## Cr6CSe2 (C2/m, No. 12), in the Ti6CSe2 lattice
GGA-PBEsol results
remark: doubtful
density of states within about 0.2 eV of the Fermi level: 0.877 states/eV per atom
spin polarisation near the Fermi level: 23.93 %
largest spin moment on one atom: 2.433 μB

## PtPd3Ti4 (Fmm2, No. 42)
GGA-PBEsol results
density of states within about 0.2 eV of the Fermi level: 1.135 states/eV per atom

## CdPt4U (F-43m, No. 216)
MS1 results
remark: not the ground state
density of states within about 0.2 eV of the Fermi level: 1.107 states/eV per atom
spin polarisation near the Fermi level: 46.34 %
largest spin moment on one atom: 1.752 μB

## MnTe (P6_3/mmc, No. 194), -1% (0001) biaxial strain
DFT-LDA results
density of states within about 0.2 eV of the Fermi level: 0.572 states/eV per atom
mean Fermi velocity: 2.614 10⁵ m/s
largest spin moment on one atom: 3.454 μB
energy relative to the unstrained cell: 1.170 meV/atom
mean in-plane stress, positive in tension: -0.902 GPa
experiment: unstrained MnTe (NiAs type, P63/mmc): ordered moment 5 μB (for Mn)

## PtPdSi (P4/nmm)
r²SCAN results
density of states within about 0.2 eV of the Fermi level: 0.177 states/eV per atom
energy relative to the Pnma structure: 87.34 meV/atom

## FeRhPd2 (P4/mmm)
WC results
density of states within about 0.2 eV of the Fermi level: 0.902 states/eV per atom
mean Fermi velocity: 3.401 10⁵ m/s
spin polarisation near the Fermi level: -4.06 %
largest spin moment on one atom: 3.209 μB

## Co2B (I4/mcm, No. 140), uniaxially strained by +1% along [110], zero transverse strain
SOGGA11 results
density of states within about 0.2 eV of the Fermi level: 1.165 states/eV per atom
spin polarisation near the Fermi level: -52.43 %
largest spin moment on one atom: 1.051 μB
energy relative to the unstrained cell: 0.924 meV/atom
uniaxial stress, positive in tension: 3.444 GPa
experiment: unstrained Co2B (tetragonal I4/mcm): ordered moment 0.76 μB (for Co, magnetization)

## InNi3 (P6_3/mmc, No. 194), +4.5% (0001) biaxial strain
DFT-LDA results
density of states within about 0.2 eV of the Fermi level: 1.122 states/eV per atom
spin polarisation near the Fermi level: -22.97 %
largest spin moment on one atom: 0.113 μB